Simulation summary

Task: estimate the Stillinger-Weber (force field) result for Cd2HgZnSe4 (Cm) (+1% (001) biaxial strain).
Answer: E(ε) − E(0) 1.575 meV atom⁻¹ and mean biaxial stress (tension positive) 0.956 GPa

Task: estimate the HSE06@PBE result for CdZrO3 (R3c).
Answer: calculated smallest direct gap 4.156 eV

Q: What does DFT (PBE) give for HfTi4N5 (I4/m) (+3% [001] uniaxial strain)?
A: The mean density of states in a window of roughly ±0.2 eV centred on EF is 0.443 states/eV per atom, the E(ε) − E(0) is 13.17 meV atom⁻¹ and the uniaxial tensile stress (negative in compression) is 13.74 GPa.

Q: What does DFT (PBEsol) give for NiAs-type BaO (-1.6% [1-100] uniaxial strain)?
A: The V/N is 19.8 Å^3/atom.

Q: What does DFT (r2SCAN) give for Nb2AsP (Cc) (+1.6% biaxial strain in (001), no Poisson relaxation)?
A: The E(ε) − E(0) is 11.39 meV atom⁻¹ and the mean biaxial stress (tension positive) is 6.792 GPa.

Q: What does PBE+U give for Mg4GdCu (Cmmm)?
A: The net magnetic moment μ is 0.00 μB/atom.

Task: estimate the DFT (PBEsol) result for Ga3As2Sb (P3m1) (with the lattice vectors of In3As2Sb) (remark: doubtful).
Answer: mean density of states in a window of roughly ±0.2 eV centred on EF 0.062 states/eV per atom

When unstrained Si2N2O (Cmc21) is measured, the volume is 11.81 Å³/atom (diffraction).
Q: What does DFT (LDA) give for Si2N2O (Cmc2_1) (+2% [100] uniaxial strain)?
A: The V/N is 12.0 Å^3/atom.

Task: estimate the DFT (PBEsol) result for Suzuki phase Li6MgF8.
Answer: ΔHf -3.04 eV atom⁻¹

Q: What does DFT (LDA) give for Hf3MoN4 (Imm2) (on the lattice of Hf3ZrN4)?
A: The mean density of states in a window of roughly ±0.2 eV centred on EF is 0.427 states/eV per atom.

Task: estimate the DFT (PBEsol) result for W2MoO9 (Cmmm) (-3% (100) biaxial strain).
Answer: E(ε) − E(0) 45.17 meV atom⁻¹ and mean biaxial stress (tension positive) -16.80 GPa

In the lab, unstrained GaN (zincblende, F-43m) shows an electron mass of 0.15 m_e.
Q: What does DFT (PBE) give for β-GaN (+1% (110) biaxial strain)?
A: The electron effective mass m* is 0.15 m₀.

Task: estimate the r2SCAN+D3(BJ) result for a nanosheet of Bi2Sb2Te3Se3 (-1.6% in-plane biaxial strain).
Answer: ionization potential 5.34 eV

Q: What does HSE06@PBE give for MgZnSn2O6 (R3) (+2.4% (0001) biaxial strain)?
A: The calculated VBM–CBM gap is 3.43 eV.

Task: estimate the DFT (PBEsol) result for MgZnSnO4 (Imma) (at 1.5 GPa).
Answer: V/N 11.6 Å^3/atom

Task: estimate the r2SCAN+rVV10 result for CdSnGe2O7 (C2) (-2.4% biaxial strain in (001), no Poisson relaxation).
Answer: calculated VBM–CBM gap 2.83 eV

Task: estimate the MACE-MPA-0+D3(BJ) (machine-learned potential) result for LuYO3 (P3m1) (on the lattice of LaYO3) (remark: without LO-TO splitting).
Answer: highest optical phonon frequency at Γ 458 1/cm

Q: What does DFT (PBE) give for Mn3Co6Zn2Sb (P-3m1)?
A: The maximum spin magnetic moment on a single atom is 2.742 μB.

Measurements on unstrained GaP (F-43m) find a volume of 20.24 Å³/atom (diffraction).
Task: estimate the DFT (r2SCAN) result for zinc-blende GaP (-2% [110] uniaxial strain).
Answer: V/N 20.0 Å^3/atom

Task: estimate the DFT (PBEsol) result for B1 GeC.
Answer: mean density of states in a window of roughly ±0.2 eV centred on EF 0.415 states/eV per atom, ⟨vF⟩ 6.969 10⁵ m/s, Hill shear modulus 117.0 GPa, Young's modulus E in the Hill approximation 288.9 GPa, C11 305.6 GPa and C12 119.0 GPa

Q: What does DFT (LDA) give for GaAs (P6_3/mmc)?
A: The DOS(EF) is 0.389 states/eV per atom, the ⟨vF⟩ is 8.764 10⁵ m/s and the energy relative to zinc blende is 305.5 meV atom⁻¹.

Task: estimate the DFT (PBEsol) result for Sr2ZrHfO6 (P4mm) (remark: doubtful).
Answer: hole effective mass mh* harmonically averaged over directions 1.347 m₀

Q: What does WC give for Cd2AsCl (R3m) (+2.4% (0001) biaxial strain)?
A: The wavenumber of the lowest-lying optical phonon at the Brillouin zone centre (negative if imaginary) is 23.11 1/cm.

As measured, unstrained LaTe (NaCl type, Fm-3m) has a band gap of 0 eV (a metal, no gap).
Task: estimate the DFT (PBE) result for LaTe (Fm-3m) (with the lattice vectors of YTe).
Answer: calculated VBM–CBM gap 0.00 eV